First-principles data

We ran r2SCAN on SrIn5O8 (F-43m) and found that its net magnetic moment μ is 0.0 μ_B/atom.

We ran r2SCAN on B2 ScPt (Pm-3m) and found that its formation energy is -1.3 eV per atom. As measured, it has a formation enthalpy of -209.6 kJ/mol.

When ScAu$_{4}$In (#216) is calculated with r2SCAN, the bulk modulus B$_{0}$ is 125 GPa.

When Sn$_{5}$Te$_{6}$ (#12) (temperature: 300) is calculated with r2SCAN, the four-phonon scattering fraction for heat-carrying modes at room temperature from the Boltzmann transport equation with r2SCAN is 13.9 % and the phonon mean free path at 50% cumulative lattice thermal conductivity at room temperature (BTE, r2SCAN) is 10.6 nm.

When Ag5Au3 (Cmmm) is calculated with r2SCAN, the shear modulus G is 29 GPa and the elastic modulus is 80 GPa.

When Li$_{3}$Sb (#194) is calculated with HSE06+D3, the theoretical direct gap E$_{g}$^dir is 2.49 eV, the crystallographic density D$_{x}$ is 3.36 g cm⁻³ and the energy above the convex hull of competing phases is 47 meV/atom. As measured, Li3Sb (P63/mmc) has a density of 2.96 g/cm³ (hexagonal, calculated density). As measured, Li3Sb (Fm-3m) has a smallest direct gap of 3.1 eV (film, optical).

We ran r2SCAN on the (11-21) surface of SmAg2Zn3 (P6/mmm) and found that its γ$_{surf}$ is 1.2 J m⁻².

When Ba2CuO3 (Immm) is calculated with r²SCAN+rVV10 with the gap of HSE06, with independent particles, the extinction coefficient κ of the film at a wavelength of 248 nm is 0.38 and the Re(ñ) of the film at 248 nm is 1.90.

We ran r2SCAN on V$_{8}$Rh (#139) and found that its average volume per atom is 13 Å^3/atom.

When HfFe4P2 (P42/mnm) is calculated with r2SCAN, the crystallographic density D$_{x}$ is 8.70 g cm⁻³, the energy above the convex hull of competing phases is 7 meV/atom, the cohesion energy is 5.11 eV per atom and the D(E$_{F}$) is 0.56 per eV per atom.

We ran r2SCAN on V$_{3}$C(30-31) (#182) and found that its γ$_{surf}$ is 3.0 J m⁻².

When Ag$_{2}$BeSiTe$_{4}$(102) (#82) is calculated with r²SCAN+rVV10, the γ$_{surf}$ is 0.5 J m⁻².